Calculated properties

Q: What does HSE06 give for TlCuHfS3 [Cmcm]?
A: The theoretical energy band gap is 1.7 eV.

Task: estimate the r2SCAN+rVV10 result for IrMg₃La [P2₁/m, No. 11].
Answer: ρ_calc 5.81 g cm⁻³, E_compound − E_competing phases 44 meV/atom, atomization energy per atom 3.80 eV atom⁻¹ and electronic DOS g(EF) 0.48 per eV per atom

Task: estimate the r2SCAN result for phi-Al₁₀Mn₃.
Answer: mean E_vac for a set of vacancies 1.21 eV

Q: What does HSE06 give for lead cobalt tungstate (Pb₂CoWO₆) [C2/m, No. 12]?
A: The theoretical energy band gap is 2.8 eV.

Task: estimate the r2SCAN result for the (102) surface of MgBeTe2 [I-42d] (remark: on (102), next to Be, Mg and Te).
Answer: r2SCAN dissociative adsorption energy of H₂ (adjacent fragments) 0.85 eV

Task: estimate the r2SCAN+U result for V₄CdO₁₀ [P-1, No. 2].
Answer: ρ_calc 4.26 g cm⁻³ and E_compound − E_competing phases 28 meV/atom

Q: What does r2SCAN give for pyrochlore Zr₂Tb₂O₇?
A: The formation energy is -3.8 eV atom⁻¹.

Q: What does r2SCAN+rVV10 give for potassium phosphide (K₃P) [P6₃/mmc, No. 194]?
A: The theoretical energy band gap is 0.6 eV.

Task: estimate the HSE06 result for TaFeSr₂O₆ [P2₁/c, No. 14].
Answer: theoretical minimum direct band gap 3.68 eV
Experimentally, TaFeSr2O6 (alloy, Pnma) has a band gap of 2.08 eV (nanostructure, diffuse reflectance).

Q: What does r2SCAN give for ScAlB₂O₆ [R-3, No. 148]?
A: The energy of the self-trapped hole level above the valence band maximum is 2.17 eV and the self-trapping energy for holes is 0.722 eV.

Task: estimate the r2SCAN result for the (103) face of Cu₃Ti₂ [P4/nmm, No. 129].
Answer: γ_surf 2.3 J m⁻²

Task: estimate the r2SCAN result for Ba₈Zn₇RhC₈O₂₄F₁₆ [Pm, No. 6].
Answer: incompressibility 69 GPa